Simulation summary

Task: estimate the MACE-MPA-0 (machine-learned potential) result for Sn2CGe (R3m) (+2.25% biaxial strain in the (0001) plane).
Answer: energy relative to the unstrained cell 7.166 meV/atom and mean in-plane stress, positive in tension 2.279 GPa

Q: What does PBEsol give for AsLiRh2 (Fm-3m)?
A: The volume is 12.6 Å³ per atom.

Task: estimate the PBE result for InIrP (F-43m).
Answer: density of states within about 0.2 eV of the Fermi level 0.535 states/eV per atom and mean Fermi velocity 5.570 10⁵ m/s

Q: What does PBEsol give for AgAuMg2 (Fm-3m) (remark: without LO-TO splitting)?
A: The highest zone-center phonon frequency is 258 cm⁻¹.

Q: What does RPBE give for GaGeMn (P4/nmm)?
A: The net magnetic moment is 0.71 μB per atom.
Measurements on it find a net moment of 0.553 μB/atom (at 4.2 K, from the saturation magnetisation).

Q: What does PBE give for an atomically thin sheet of S4VW (biaxially strained in plane by +3%)?
A: The density of states within about 0.2 eV of the Fermi level is 0.470 states/eV per atom, the energy relative to the unstrained cell is 23.38 meV/atom and the mean in-plane stress, positive in tension is 4.110 N/m.

Q: What does PBEsol give for Si2P2O (Cmc21)?
A: The formation energy is -0.81 eV per atom.

Q: What does PBEsol give for Br3Li6N (Fm-3m)?
A: The lattice constant a is 8.879 Å, the density is 2.802 g/cm³ and the mean distance to the nearest neighbour is 2.207 Å.
Measurements on it find a = 8.895 Å (diffraction).

Q: What does PET-OMat-S (machine-learned potential) give for In2N5Sc2Y (R3m)?
A: The shear modulus (Hill average) is 104.6 GPa, the Young's modulus (Hill average) is 260.1 GPa, the elastic constant C11 is 328.2 GPa, the elastic constant C12 is 100.1 GPa, the elastic constant C13 is 83.67 GPa and the elastic constant C33 is 330.4 GPa.

Task: estimate the HSE06@PBE result for Al2S6Zn3 (R3).
Answer: calculated band gap 3.71 eV

Task: estimate the LDA result for NiO (Fm-3m) (remark: not the ground state).
Answer: calculated band gap 0.00 eV
When it is measured, the band gap is 3.7 eV (rock salt).

Q: What does PET-OMAD-S+D3(BJ) (machine-learned potential) give for N2SiZn (R3m)?
A: The lowest optical phonon at the zone centre (negative if imaginary) is 177.5 cm⁻¹.